Computed values

According to PET-OMAD-S+D3(BJ) (machine-learned potential), In5NP3As [Cm] (remark: without LO-TO splitting) has a highest optical phonon frequency at Γ of 500 1/cm.

At the PET-OMat-S (machine-learned potential) level, SnSi3CGe3 [R3m] (remark: without LO-TO splitting) shows a highest optical phonon frequency at Γ of 704 1/cm.

According to GGA-PBEsol, MnPt6Ni5 [P2/m] (remark: without LO-TO splitting) has a highest optical phonon frequency at Γ of 260 1/cm.

At the MACE-MPA-0 (machine-learned potential) level, IrAlO4 [Cmmm] (remark: without LO-TO splitting) shows a highest optical phonon frequency at Γ of 701 1/cm.

According to GGA-PBEsol, SrMgAu2Ge2 [P-3m1] (remark: without LO-TO splitting) has a highest optical phonon frequency at Γ of 217 1/cm.

According to PET-MAD-S 1.6 (machine-learned potential), Y5AgIn4 [P4/mmm] (remark: without LO-TO splitting) has a highest optical phonon frequency at Γ of 152 1/cm.

At the SevenNet-l3i5+D3(BJ) (machine-learned potential) level, Ca4AuAgN2 [Amm2] (remark: without LO-TO splitting) shows a highest optical phonon frequency at Γ of 429 1/cm.

According to GGA-PBEsol, Ag2In5Sn [Cm] (remark: without LO-TO splitting) has a highest optical phonon frequency at Γ of 141 1/cm.

At the MACE-MPA-0 (machine-learned potential) level, ordered In0.8Ga0.2As [I-4] (remark: without LO-TO splitting) shows a highest optical phonon frequency at Γ of 229 1/cm. Experimentally, In0.8Ga0.2As (alloy, F-43m) has a highest zone-centre phonon of 250 cm⁻¹ (far-infrared reflectivity).

At the EAM (force field) level, Co2NiCu [P3m1] (remark: without LO-TO splitting) shows a highest optical phonon frequency at Γ of 306 1/cm.

At the PET-OMat-S (machine-learned potential) level, Hg3SSe2 [Cc] (remark: without LO-TO splitting) shows a highest optical phonon frequency at Γ of 233 1/cm.

At the SevenNet-0 (machine-learned potential) level, CsPSSe2 [Immm] (remark: without LO-TO splitting) shows a highest optical phonon frequency at Γ of 406 1/cm.

At the GGA-PBEsol level, Sc3In2Te6 [C2/m] (remark: without LO-TO splitting) shows a highest optical phonon frequency at Γ of 249 1/cm.

At the GGA-PBEsol level, Ti3MoC4 [C2/m] (remark: without LO-TO splitting) shows a highest optical phonon frequency at Γ of 732 1/cm.

At the GGA-PBEsol level, InNiO3 [R3c] (remark: without LO-TO splitting) shows a highest optical phonon frequency at Γ of 585 1/cm.

According to EAM (force field), Ta6W5Mo [Immm] (remark: without LO-TO splitting) has a highest optical phonon frequency at Γ of 216 1/cm.